Q: What does PET-OMAD-S+D3(BJ) (machine-learned potential) give for ordered In₀.₅Ga₀.₅S (R3m, no. 160)?
A: The mean atomic volume is 22 Å^3/atom.

Q: What does GGA-PBE give for Mg₃Cu₃As₄ (P-43m, no. 215)?
A: The mean atomic volume is 20 Å^3/atom.

Q: What does GGA-PBEsol give for SbSe (P6₃/mmc, no. 194)?
A: The mean atomic volume is 24 Å^3/atom.

Task: estimate the GGA-PBEsol result for Ru2GeSi (P21) (at 1.5 GPa).
Answer: mean atomic volume 13 Å^3/atom

Q: What does GGA-PBEsol give for LiNbO3-type lithium metatantalate (uniaxial [0001] strain of +1.6%)?
A: The mean atomic volume is 11 Å^3/atom.
As measured, unstrained LiTaO3 (R3c) has a volume of 10.57 Å³/atom (293 K, diffraction).

Q: What does PET-OMat-S (machine-learned potential) give for ZrTi₂N₃ (Immm, no. 71) (+1% isotropic strain within the (010) plane)?
A: The mean atomic volume is 11 Å^3/atom.

Q: What does MACE-MPA-0 (machine-learned potential) give for DyAl2 (Fd-3m) (remark: not the ground state)?
A: The mean atomic volume is 20 Å^3/atom.

Task: estimate the r²SCAN result for B2 ScPt (Pm-3m).
Answer: mean atomic volume 18 Å^3/atom
Experimentally, ScPt (Pm-3m) has a volume of 17.48 Å³/atom (diffraction).